HSE06 run on TaGa [Cmcm] finished: mean atomic volume = 16 Å³ per atom
MACE-MPA-0 (machine-learned potential) run on Ti2N [P-3m1] finished: mean atomic volume = 12 Å³ per atom [measured: Ti2N (I41/amd): volume = 12.58 Å³/atom (diffraction)]
r2SCAN run on Na3La2AcTe6 [C2/m] finished: mean atomic volume = 36 Å³ per atom
rev-vdW-DF2 run on LiTe [P-1] finished: mean atomic volume = 27 Å³ per atom
PBEsol run on half-Heusler HfPtGe [F-43m], +2.4% (111) biaxial strain finished: mean atomic volume = 20 Å³ per atom
HISS run on Zr2CuAs4 [P-4m2], +1.5% biaxial strain in the (001) plane finished: mean atomic volume = 19 Å³ per atom
PET-OMat-S (machine-learned potential) run on Y3Ru2Pt [P4/mmm] finished: mean atomic volume = 20 Å³ per atom
PBEsol run on ordered Mg0.75Zn0.25O [P-6m2], +1.5% (0001) biaxial strain finished: mean atomic volume = 11 Å³ per atom